DFT results

- hexagonal B1 N1 (P-6m2): r2SCAN meta-GGA formation energy per atom -1.2 eV per atom; vs measured: B1 N1 (hexagonal (graphite-like), P63/mmc): formation enthalpy -1.32 eV/atom
- PrThAsTe (P4/mmm): r2SCAN+rVV10 formation energy per atom -1.5 eV per atom
- rhombohedral Cl1 H3 Mg2 O3 (R-3m): DFT (PBE) formation energy per atom -1.8 eV per atom; vs measured: (Mg(OH)2)3MgCl2 (phase not stated): formation enthalpy -3462.2 kJ/mol (298 K)
- PdTeI (P42/mmc): r2SCAN+rVV10 formation energy per atom -0.3 eV per atom
- mackinawite (FeS): r2SCAN+rVV10 formation energy per atom -0.5 eV per atom; vs measured: FeS (α, P-62c): formation enthalpy -95.06 kJ/mol (298.15 K)
- triclinic F3 Fe7 O9 (P1): r2SCAN+U formation energy per atom -1.9 eV per atom
- Ti2Al (Cmmm): r2SCAN meta-GGA formation energy per atom -0.3 eV per atom
- α-UO3 (P-3m1): r2SCAN+rVV10 formation energy per atom -3.2 eV per atom; vs measured: UO3 (phase not stated): formation enthalpy -1230.7 kJ/mol (298 K)
- triclinic F7 Fe5 H3 O3 (P1): r2SCAN+U formation energy per atom -2.0 eV per atom
- orthorhombic Al4 Ba1 Ir3 Zn1 (Cmcm): DFT (PBEsol) formation energy per atom -0.6 eV per atom
- monoclinic Cl2 H5 N1 V1 (P2_1/m): r2SCAN meta-GGA formation energy per atom -0.7 eV per atom
- Fe3Rh5 (Im-3m): r2SCAN meta-GGA formation energy per atom -0.1 eV per atom
- monoclinic C1 N1 Rb1 S1 (Cm): r2SCAN meta-GGA formation energy per atom -0.5 eV per atom; vs measured: C1 N1 Rb1 S1 (Pbcm): formation enthalpy -54 kcal/mol (298 K)
- Fe3Cr2F15 (C2/c): r2SCAN+U formation energy per atom -2.8 eV per atom
- monoclinic Cl4 Co1 Pd1 (P2/m): r2SCAN+U formation energy per atom -0.8 eV per atom
- monoclinic F4 Ge3 O4 (P2/m): r2SCAN meta-GGA formation energy per atom -2.1 eV per atom
- monoclinic Cu4 Na5 O9 (C2/m): r2SCAN meta-GGA formation energy per atom -1.1 eV per atom
- triclinic Cr1 Li10 O14 Si3 (P1): r2SCAN meta-GGA formation energy per atom -2.5 eV per atom
- rhombohedral Ag1 Na3 Se2 (R-3c): r2SCAN meta-GGA formation energy per atom -1.0 eV per atom
- monoclinic Mn2 O6 V1 (P2_1): r2SCAN+U formation energy per atom -2.1 eV per atom
- Zn3FeScO6 (R3m): r2SCAN+U formation energy per atom -2.2 eV per atom
- monoclinic Fe2 Na2 Ni1 O5 (C2/m): r2SCAN+U formation energy per atom -1.6 eV per atom
- beta-GaO(OH) (Pmn2_1): r2SCAN meta-GGA formation energy per atom -1.7 eV per atom; vs measured: GaO(OH) (Pnma): formation enthalpy -1.827 eV/atom (powder, from solubility measurements and heat-capacity entropy)
- MnIr3C (Pm-3m): r2SCAN meta-GGA formation energy per atom 0.2 eV per atom